| Crystal | Space group | Theory | Volume [Å³/atom] | expt. |
|---|---|---|---|---|
| TiMoAl₄ | P2/m | PBE | 15.6 | - |
| beta-AlGaO₃ | - | PBE | 10.4 | - |
| fcc Cd | - | PBE | 23.0 | Cd (P63/mmc): volume 21.59 Å³/atom (diffraction) |
| GaAl3N4 | P-43m | PET-OMat-S (machine-learned potential) | 10.9 | - |
| TiNbSi₄ | F222 | PET-OMAD-S (machine-learned potential) | 14.1 | - |
| ScAlPAs | Pmn2₁ | PBE | 23.0 | - |
| Cs6TeSF2 | Fm-3m | RPBE | 41.9 | - |
| quartz (SiO₂) | P3₁21 | PBEsol | 12.9 | volume 12.56 Å³/atom (diffraction) |